First-principles data

[r2SCAN] C2Hf5N8Sc5 (R-3m, rhombohedral): volume per atom = 11.7 Å^3/atom
[MS2] Al12Pd7 (P3m1, trigonal): volume per atom = 16.4 Å^3/atom
[HSE06] As8Cs8NiPt3 (C2/m, monoclinic): volume per atom = 34.3 Å^3/atom
[HSEsol] zinc blende aluminium antimonide: volume per atom = 28.8 Å^3/atom; vs observed: volume = 28.86 Å³/atom (diffraction)
[r²SCAN+rVV10] Ga5AlSb5As (P3m1): volume per atom = 27.5 Å^3/atom
[r2SCAN] Si4TaTi3 (Pm, monoclinic): volume per atom = 14.8 Å^3/atom
[r2SCAN] CuHgTi2 (P4/nmm, tetragonal): volume per atom = 16.5 Å^3/atom
[r2SCAN] Dy3InSe6 (Pnnm, orthorhombic): volume per atom = 24.3 Å^3/atom
[r2SCAN] BaSc2Te4 (P2/m, monoclinic): volume per atom = 36.0 Å^3/atom
[r2SCAN] Al8PrTh3 (Pmmn, orthorhombic): volume per atom = 23.6 Å^3/atom
[r2SCAN] Nb22S6Se5 (C2/m, monoclinic): volume per atom = 18.1 Å^3/atom
[r2SCAN] CuLa3SiTe7 (P63, hexagonal): volume per atom = 31.8 Å^3/atom
[r2SCAN] Mg3O52Te24Tl (R3, rhombohedral), non-spin-polarized: volume per atom = 14.8 Å^3/atom
[r²SCAN+rVV10] ordered AlSb0.75As0.25 (Pmn21, orthorhombic): volume per atom = 27.4 Å^3/atom
[r²SCAN+rVV10] AlCuI4 (P-42c, tetragonal): volume per atom = 35.2 Å^3/atom
[r2SCAN] Ni2YZr (P21/m, monoclinic): volume per atom = 18.2 Å^3/atom